[Stillinger-Weber (force field)] trigonal cadmium mercury zinc sulfide (CdHgZn2S4) [P3m1] (remark: without LO-TO splitting): top zone-centre optical mode = 449 cm-1
[AM05] GeSiN2O [Cm], -1.2% biaxial strain in the (001) plane: calculated E_gap = 4.00 eV
[r2SCAN] cubic intermetallic AgZn [Pm-3m], lattice parameters set to CuZn values: electronic density of states near the Fermi level (within about 0.2 eV) = 0.206 states/eV per atom, Fermi velocity averaged over the Fermi surface = 15.44 10⁵ m/s
[PBE+D3(BJ)] monoclinic Al3B5As8 [Pm], under an applied pressure of 1.5 GPa: calculated E_gap = 0.00 eV
[PBE] rhombohedral In2NP [R3m], -1% (0001) biaxial strain: V/N = 20.7 Å3/atom
[r2SCAN] Ag [R-3m]: V/N = 17.3 Å3/atom [experiment: Ag (Fm-3m): volume = 17.06 Å³/atom (diffraction)]
[r2SCAN] hexagonal intermetallic YPtMg [P-62m]: V/N = 21.2 Å3/atom
[revPBE] orthorhombic Fe2AsSb [Amm2]: electronic density of states near the Fermi level (within about 0.4 eV) = 0.937 states/eV per atom, degree of spin polarisation around E_F = -40.98 %, maximum local spin moment = 1.421 Bohr magnetons
[LDA] Cs2GeCl6 [Fm-3m]: average ε_∞ = 3.053, direction-averaged n(0) = 1.747, refractive index difference n_e − n_o = 0.000 [experiment: refractive index = 1.68 (I1_1, at 589 nm)]
[PBEsol] cubic intermetallic Li2AgIn [Fm-3m]: bulk modulus = 45 GPa
[PBE] Al5GaN6 [P31m]: hole effective mass m_h* harmonically averaged over directions = 0.637 m0, shear modulus (VRH average) = 117.4 GPa, Hill Young's modulus E_H = 291.9 GPa, elastic constant C11 = 363.4 GPa, elastic constant C12 = 124.4 GPa
[PBEsol] CoPd [R-3m], -1% uniaxial strain along [0001]: electronic density of states near the Fermi level (within about 0.2 eV) = 1.081 states/eV per atom, Fermi velocity averaged over the Fermi surface = 3.555 10⁵ m/s, degree of spin polarisation around E_F = -73.98 %, maximum local spin moment = 1.904 Bohr magnetons, strain energy per atom = 1.435 meV/atom, uniaxial stress (tension positive) = -3.428 GPa [experiment: unstrained CoPd (phase not stated): ordered moment = 1.97 μB (for Co, neutron diffraction)]
[PBE+D3(BJ)] InGa3TeSe3 [P3m1], +1% biaxial strain in the (0001) plane: V/N = 27.3 Å3/atom
[PBE] SnZnO2 [P3m1] (remark: doubtful: it includes the strain energy of another functional's geometry): ΔH_f = -1.04 eV/atom
[PET-OMat-S (machine-learned potential)] SrCaRu2O6 [Fm-3m]: shear modulus (VRH average) = 54.62 GPa, Hill Young's modulus E_H = 146.6 GPa, elastic constant C11 = 242.6 GPa, elastic constant C12 = 110.1 GPa, elastic constant C44 = 47.98 GPa, Poisson's ratio (Voigt–Reuss–Hill average) = 0.342
[SevenNet-0 (machine-learned potential)] γ-bismuth pyrostannate, under an applied pressure of 3 GPa: V/N = 13.8 Å3/atom